First-principles data

| compound | space group | case | theory | remark | result | experimental value |
|---|---|---|---|---|---|---|
| TaNb₃As₂N₂ | Cm | - | PBEsol | doubtful: it includes the strain energy of another functional's geometry | energy of formation -0.8 eV/atom | - |
| Sr₅Ba | P4/mmm | - | r²SCAN-L | - | energy of formation 0.0 eV/atom | - |
| Ni₂CuSn | Fm3̄m | - | MS1 | - | calculated band gap 0.0 eV | - |
| Ag₃Ni₂F₇ | I4/mmm | at 16 gigapascals | BEEF-vdW | - | largest spin moment on one atom 1.716 μB | - |
| CaSn₂Te₃ | P3̄m1 | biaxial ε∥ = +1%, (0001) plane | HSE06 | - | calculated smallest direct gap 0.950 eV; hole mass (harmonic mean over directions) 0.154 m_e; energy relative to the unstrained cell 1.263 meV/atom; mean in-plane stress, positive in tension 0.632 GPa | - |
| TiMoSe4 | Cm | - | optB88-vdW | doubtful: it includes the strain energy of another functional's geometry | energy of formation -0.8 eV/atom | - |
| Hf8GaN4 | I4/m | - | r2SCAN | - | volume 15 Å³/atom | - |
| Mg₂Al₂MnS₆ | C2/m | - | HSE06 | doubtful: it includes the strain energy of another functional's geometry | energy of formation -1.3 eV/atom | - |
| InVO₄ | Cmcm | - | r2SCAN | - | hole mass (harmonic mean over directions) 1.430 m_e | - |
| wurtzite CdSe | P6₃mc | [0001]–[112̄0] shear strain: +2.25% | LAK | - | mean electron mass 0.11 m_e | unstrained CdSe (P63mc): electron mass 0.13 m_e (at Γ) |
| VSn₂S₆ | C2/m | - | MS-PBEl | - | net moment 0.1 μB/atom | - |
| TaWIrNi₅ | Amm2 | - | OFR2 | doubtful: it includes the strain energy of another functional's geometry | energy of formation -0.3 eV/atom | - |
| α-Sr2VO4 | I4/mmm | +1.5% biaxial strain in the (001) plane, other dimensions held | r2SCAN | - | net moment 0.1 μB/atom | - |
| B₂NP | - | sheet | HSE06 | - | calculated band gap 2.8 eV | - |
| Ti₄MnSe₈ | R3̄m | - | rev-vdW-DF2 | doubtful: it includes the strain energy of another functional's geometry | energy of formation -1.0 eV/atom | - |
| cubic Cs₂HfBr₆ | - | - | PBEsol | - | static permittivity 7 | - |
| SrCrFeP₂ | I4̄m2 | - | PBEsol+DMFT | - | calculated band gap 0.0 eV | - |
| SmInTe₂ | R3̄m | - | rMS-RPBEl | - | net moment 1.4 μB/atom | - |
| PS₂ | P3̄m1 | - | rev-vdW-DF2 | - | energy of formation -0.2 eV/atom | - |
| NiAs-type NbS | P63/mmc | - | HSE12 | - | volume 15 Å³/atom | volume 15.42 Å³/atom (diffraction) |
| Mn₂O₃ | R3̄ | - | HSE06 | - | calculated band gap 0.0 eV | Mn2O3 (ζ, perovskite, P-1): band gap 0.45 eV (direct) |
| AlGaTe₃ | Pmm2 | - | PET-OMAD-S (machine-learned potential) | - | lowest optical phonon at the zone centre (negative if imaginary) 29.63 cm⁻¹ | - |
| CoCuAl₂ | P4/mmm | - | BEEF-vdW | without LO-TO splitting | top optical phonon 359 cm-1 | - |
| Ag₄Zn₂TiGeTe₈ | C2 | - | PBEsol | doubtful | hole mass (harmonic mean over directions) 0.904 m_e | - |